Calculated properties

* Mg2In2S5 (P-3m1): evGW0 from r²SCAN evGW0 direct band gap 2.89 eV
* perovskite barium stannate: evGW0 from r²SCAN evGW0 direct band gap 3.97 eV; vs lab value: smallest direct gap = 3.1 eV (cubic perovskite, single crystal, optical transmission)
* CsSb2F7 (C2/c): evGW0 from r²SCAN evGW0 direct band gap 7.98 eV
* orthorhombic indium monosulfide (Pnnm): evGW0 from r²SCAN evGW0 direct band gap 2.60 eV; vs lab value: smallest direct gap = 2.58 eV (orthorhombic, single crystal, 10 K, optical absorption)
* As2Te2Se (R-3m): evGW0 from r²SCAN evGW0 direct band gap 0.84 eV
* AgMg2InTe4 (I-42m): evGW0 from r²SCAN evGW0 direct band gap 2.54 eV
* hafnium carbodiimide (Pbcn): evGW0 from r²SCAN evGW0 direct band gap 4.93 eV
* Ga4SnSb2Te (I-42m): evGW0 from r²SCAN evGW0 direct band gap 0.80 eV
* BaY2Se4 (Pnma): evGW0 from r²SCAN evGW0 direct band gap 2.98 eV
* LiNbO3-type zinc metastannate: evGW0 from r²SCAN evGW0 direct band gap 3.92 eV; vs lab value: band gap = 3.4 eV
* Ba3Sn2O7 (I4/mmm): evGW0 from r²SCAN evGW0 direct band gap 4.64 eV
* Ca2CdAs2 (Cmc2_1): evGW0 from r²SCAN evGW0 direct band gap 1.88 eV; vs lab value: band gap = 1.0 eV (UV/vis absorption)